DFT results

Compound  Symmetry  System  Theory  Remark  Result  measured
Zr2RuGe2  P4/mbm, no. 127  neutral interstitial H, 30-atom cell  DFT-r2SCAN  -  density of states within about 0.4 eV of the Fermi level 0.334 states/eV per atom  -
Cd5S2Se3  I-4m2  (100) surface, 4.2 Å film  SCAN+rVV10  -  ionization potential 5.97 eV  -
Ru3WNi2Cu2Al8  Fmmm  -  DFT-HSE06  -  density of states within about 0.4 eV of the Fermi level 0.349 states/eV per atom  -
Sc5Ni2Sn  Fmmm, no. 69  -  DFT-r2SCAN  -  density of states within about 0.4 eV of the Fermi level 1.081 states/eV per atom  -
Pt3In  C2/m, no. 12  neutral interstitial N, 32-atom cell  HISS  -  density of states within about 0.4 eV of the Fermi level 0.375 states/eV per atom  -
InBiS2(010)  C2/m, no. 12  9.3 Å film  DFT-r2SCAN  -  surface energy 0.43 J/m²  -
MoAl5  R-3c, no. 167  W-on-Mo substitution, 1 in 8  optB88-vdW  -  density of states within about 0.4 eV of the Fermi level 0.255 states/eV per atom  -
YPdAuAg  I-4m2  (100) surface, 4.2 Å film  DFT-HSE06  -  calculated band gap 0.00 eV  -
manganese(II) bromide (MnBr2)  P6_3mc, no. 186  two-dimensional (2D) nanosheet, 2 layers  r2SCAN+rVV10  -  calculated band gap 2.53 eV  MnBr2 (P-3m1): band gap = 4.4 eV (film, 1 layer, 1.7 K, scanning tunnelling spectroscopy)
Hf2IrPd  -  (001) film, about 9 Å thick (on the ordered crystal's own axes)  DFT-PBEsol  -  lattice constant a 3.477 Å; lattice constant b 19.24 Å; mean distance to the nearest neighbour 2.665 Å; height between the outermost atoms 6.672 Å  -
ordered SrMg0.8Zn0.2  P4/mmm, no. 123  -  BEEF-vdW  -  density of states within about 0.2 eV of the Fermi level 0.831 states/eV per atom  -
LaCu2  I4_1/amd, no. 141  -  DFT-PBEsol  -  formation energy -0.15 eV per atom  -
Mn2CoPtNi2Al2  P-4m2, no. 115  neutral vacant Co site, 32-atom cell, from the pure elements  MACE-MPA-0 (machine-learned potential)  -  formation energy 1.22 eV  -
Co8N  Fm-3m  P substituting for N, 1 in 4  r2SCAN+rVV10  -  density of states within about 0.4 eV of the Fermi level 0.871 states/eV per atom; spin polarisation near the Fermi level -67.31 %; net spin moment of the cell 54.23 μB; largest spin moment on one atom 2.108 μB  -
CsK2CdF5  Immm, no. 71  -  SOGGA  -  mean electron effective mass 0.53 electron masses  -
YTiIr2Al  I-4m2  (100) surface, 4.0 Å film  DFT (LDA)  doubtful: it includes the strain energy of another functional's geometry  surface energy 2.08 J/m²  -
VO  -  (11-20) film, about 9 Å thick, with S for the outermost O  rMS-RPBEl  -  calculated band gap 0.00 eV  -
La3Bi2Te  P-3m1  -  DFT-r2SCAN  -  density of states within about 0.4 eV of the Fermi level 0.401 states/eV per atom  -
delafossite silver indium oxide  -  Se-on-Ag substitution, 1 in 16  OFR2  doubtful: it includes the strain energy of another functional's geometry  substitution energy 0.72 eV  -
Pb3SnS2Se2  Pmm2  P substituting for Se (next to 6 Pb), 1 in 8  DFT-HSE06  doubtful: it includes the strain energy of another functional's geometry  substitution energy 2.07 eV  -
Hg2Zn3S5  Imm2  -  GAM  doubtful: it includes the strain energy of another functional's geometry  formation energy -0.35 eV per atom  -
molybdenum triboride (MoB3)  R-3m, no. 166  Al-on-B substitution, 1 in 24  DFT-r2SCAN  -  density of states within about 0.4 eV of the Fermi level 0.135 states/eV per atom  -
SnGe3  Pmm2  (110) surface, 7.1 Å film, hydrogen-capped  DFT-PBEsol  -  ionization potential 4.98 eV  -
W4Te3S5  Pm  -  MS-PBEl  doubtful: it includes the strain energy of another functional's geometry  formation energy -0.38 eV per atom  -
chalcopyrite ZnSnN2  I-42d  (110) surface, 5.0 Å film  DFT-HSE06  -  ionization potential 5.92 eV  -
Sc2V3O8  C2/m, no. 12  -  TM  -  density of states within about 0.4 eV of the Fermi level 0.293 states/eV per atom; spin polarisation near the Fermi level 90.48 %; largest spin moment on one atom 1.592 μB  -
LaInOSe2(100)  P4/nmm, no. 129  4.1 Å film  HLE17  -  electron affinity 4.99 eV  -
HfTiN(11-20)  P3m1, no. 156  12.4 Å film  PET-OMat-S (machine-learned potential)  -  surface energy 2.08 J/m²  -
elpasolite Rb2NaCrF6(110)  -  5.9 Å film  HISS  -  electron affinity 1.55 eV  -
Ca2YCu2  P4/mbm, no. 127  Mn-on-Cu substitution, 1 in 12  vdW-DF-C09  doubtful  net spin moment of the cell 3.309 μB  -
Mg2BiO4  I4_1/amd, no. 141  -  optPBE-vdW  -  density of states within about 0.4 eV of the Fermi level 0.284 states/eV per atom  -
MoFe4Pt  F-43m  neutral Mo vacancy, 24-atom cell  DFT-r2SCAN  doubtful  mean outward shift of the defect site's first shell of neighbours -0.009 Å; largest shift of a host atom 0.022 Å  -